tetragonal Nb$_{5}$Ge$_{3}$ by r2SCAN+rVV10 -> elastic shear modulus 117 GPa, elastic modulus (E) 293 GPa
AgAu$_{3}$S$_{2}$ in R-3m, No. 166 by DFT (r2SCAN) -> elastic shear modulus 4 GPa, elastic modulus (E) 12 GPa
Ni3Se8 in R-3 by DFT (PBEsol) -> elastic shear modulus 41 GPa, elastic modulus (E) 104 GPa
In$_{32}$GeP$_{31}$ in P-43m, No. 215 by r2SCAN+rVV10 -> elastic shear modulus 29 GPa, elastic modulus (E) 75 GPa
Pd$_{13}$Hg$_{3}$ in Amm2, No. 38 by DFT (r2SCAN) -> elastic shear modulus 41 GPa, elastic modulus (E) 112 GPa
Hf$_{4}$Al$_{2}$CN in P-3m1, No. 164 by DFT (r2SCAN) -> elastic shear modulus 113 GPa, elastic modulus (E) 273 GPa
melilite-type Ca$_{2}$MgGe$_{2}$O$_{7}$ by DFT (r2SCAN) -> elastic shear modulus 19 GPa, elastic modulus (E) 54 GPa
K2HfBr6 in Fm-3m by r2SCAN+rVV10 -> elastic shear modulus 9 GPa, elastic modulus (E) 23 GPa
GdIr$_{2}$Ga$_{2}$ in P4/nmm, No. 129 by DFT (r2SCAN) -> elastic shear modulus 36 GPa, elastic modulus (E) 99 GPa
CaAg$_{2}$Te$_{2}$ in P-3m1, No. 164 by r2SCAN+rVV10 -> elastic shear modulus 16 GPa, elastic modulus (E) 44 GPa
CdIn2GeAs4 in I-4 by DFT (r2SCAN) -> elastic shear modulus 29 GPa, elastic modulus (E) 75 GPa
Ag2ZnGeTeS3 in P1 by r2SCAN+rVV10 -> elastic shear modulus 18 GPa, elastic modulus (E) 47 GPa
ZrZn$_{3}$ in P6$_{3}$/mmc, No. 194 by DFT (r2SCAN) -> elastic shear modulus 43 GPa, elastic modulus (E) 114 GPa
Mn$_{24}$BrF$_{47}$ in P1, No. 1 by r2SCAN+U -> elastic shear modulus 25 GPa, elastic modulus (E) 68 GPa
Y$_{4}$GeS$_{3}$ in R-3m, No. 166 by r2SCAN+rVV10 -> elastic shear modulus 54 GPa, elastic modulus (E) 134 GPa
BaSnO$_{3}$ (barium metastannate) in C2/c, No. 15 by DFT (r2SCAN) -> elastic shear modulus 25 GPa, elastic modulus (E) 65 GPa [measured: BaSnO3 (Pm-3m): shear modulus 99.9 GPa (polycrystal, 95% dense, ultrasonic pulse-echo), Young's modulus 244 GPa (powder, ultrasonic pulse-echo)]
YRhO3 in Pnma by r2SCAN+rVV10 -> elastic shear modulus 79 GPa, elastic modulus (E) 211 GPa
CdC$_{6}$H$_{9}$N$_{9}$·3H$_{2}$O in Cc, No. 9 by r2SCAN+rVV10 -> elastic shear modulus 8 GPa, elastic modulus (E) 21 GPa
Co$_{5}$Fe$_{3}$(PO$_{4}$)$_{6}$ in P-1, No. 2 by r2SCAN+U -> elastic shear modulus 55 GPa, elastic modulus (E) 144 GPa
BaPd$_{2}$Au$_{3}$ in P6/mmm, No. 191 by DFT (r2SCAN) -> elastic shear modulus 40 GPa, elastic modulus (E) 106 GPa
LiNbO3-type lead nickelate by DFT (r2SCAN) -> elastic shear modulus 67 GPa, elastic modulus (E) 174 GPa
ZrIn$_{3}$ in I4/mmm, No. 139 by DFT (r2SCAN) -> elastic shear modulus 50 GPa, elastic modulus (E) 124 GPa
RbCu4Se3 in P4/mmm by r2SCAN+rVV10 -> elastic shear modulus 18 GPa, elastic modulus (E) 49 GPa
SnSe$_{2}$ (stannic selenide) in I4/mcm, No. 140 by r2SCAN+rVV10 -> elastic shear modulus 21 GPa, elastic modulus (E) 56 GPa
ScZrSn in P6$_{3}$/mmc, No. 194 by DFT (r2SCAN) -> elastic shear modulus 49 GPa, elastic modulus (E) 124 GPa
Pt$_{7}$Sn$_{8}$RuS$_{8}$ in P1, No. 1 by DFT (r2SCAN) -> elastic shear modulus 63 GPa, elastic modulus (E) 160 GPa
GdAlSi in I4$_{1}$md, No. 109 by DFT (r2SCAN) -> elastic shear modulus 62 GPa, elastic modulus (E) 151 GPa
Pt$_{2}$Ge$_{3}$ in Pnma, No. 62 by DFT (r2SCAN) -> elastic shear modulus 64 GPa, elastic modulus (E) 166 GPa
UCoGe in Pnma by DFT (r2SCAN) -> elastic shear modulus 52 GPa, elastic modulus (E) 134 GPa
post-perovskite NaIrO$_{3}$ by r2SCAN+rVV10 -> elastic shear modulus 61 GPa, elastic modulus (E) 155 GPa
CaAgBi in P6$_{3}$mc, No. 186 by r2SCAN+rVV10 -> elastic shear modulus 28 GPa, elastic modulus (E) 72 GPa
Co$_{4}$Ga$_{3}$Pb in R-3m, No. 166 by DFT (r2SCAN) -> elastic shear modulus 57 GPa, elastic modulus (E) 148 GPa